DFT results

crystal & space group & theory & calculated band gap [eV] & experiment \\
\hline
LaNi2P2 & I4/mmm & HSEsol & 0.00 & band gap 0 eV (metallic, no gap) \\
LaCoAl6 & #123 & DFT-HSE06 & 0.00 & - \\